cubic perovskite RbMnF3: calculated and measured properties

Bulk modulus: experiment: 67.5 GPa (perovskite, 300 K, adiabatic, ultrasonic pulse) | calculated: SevenNet-0 (machine-learned potential) 51.5 GPa; DFT-PBEsol 69.2 GPa; r2SCAN+U 69 GPa; DFT-HSE06 66 GPa; r2SCAN+rVV10 73 GPa; PET-OMat-S (machine-learned potential) 60.08 GPa; PBE+U 64.21 GPa; LDA+U 75.84 GPa; DFT-r2SCAN 71.8 GPa
Electronic dielectric constant: experiment: 2.09 (single crystal, infrared reflectivity at room temperature); 2.1 (300 K, infrared reflectivity) | calculated: revPBE+D3 2.58; PBE+D3 2.67; DFT-PBEsol 2.8; DFT (LDA) 3.02; DFT-PBE 2.64; r2SCAN+U and HSE06 2.26; r2SCAN+U with independent particles and G0W0's gap, on the r2SCAN+U structure 2.19; HSE06+D3 2.27; r2SCAN+U shifted to the HSE06 gap 2.27; PBE0 2.25; PBEsol, on the structure from r2SCAN 2.77; HSEsol 2.31; DFT-HSE06 2.25; PBE+U 2.36
Static dielectric constant: experiment: 7.1 (single crystal, infrared reflectivity at room temperature); 9.02 (300 K, from infrared reflection analysis, infrared reflectivity); 8 (298 K, approximate, 100 Hz to 10 MHz, bridge method) | calculated: PBE+U 9.67; RPBE 11.9; r2SCAN+U, with HSE06's ε∞ 7.86; B3LYP 8.88; revPBE 11.6; DFT-PBE 10.4; DFT (LDA) 9.31; DFT-HSE06 8.57; HSE06+D3 8.01; DFT-PBEsol 9.67; PBE0 8.59; HSEsol 8.4; r2SCAN+rVV10, with HSE06's ε∞ 7.65; r2SCAN+D3, with HSE06's ε∞ 7.78
C44: experiment: 31.93 GPa (single crystal, 300 K, sound velocity) | calculated: r2SCAN+U 30.1 GPa
Curie-Weiss temperature: experiment: -118 K (cubic); -119 K (cubic perovskite) | calculated: r2SCAN+U fit to orders -116 K; r2SCAN+U -116 K
Shear modulus: experiment: 34 GPa (cubic perovskite); 34.1 GPa | calculated: r2SCAN+U 34 GPa; r2SCAN+rVV10 35 GPa; SevenNet-0 (machine-learned potential) 26.21 GPa; DFT-PBEsol 30.55 GPa; LDA+U 33.5 GPa; PBE+U 33.09 GPa; DFT-HSE06 32 GPa; DFT-r2SCAN 33.77 GPa; PET-OMat-S (machine-learned potential) 29.18 GPa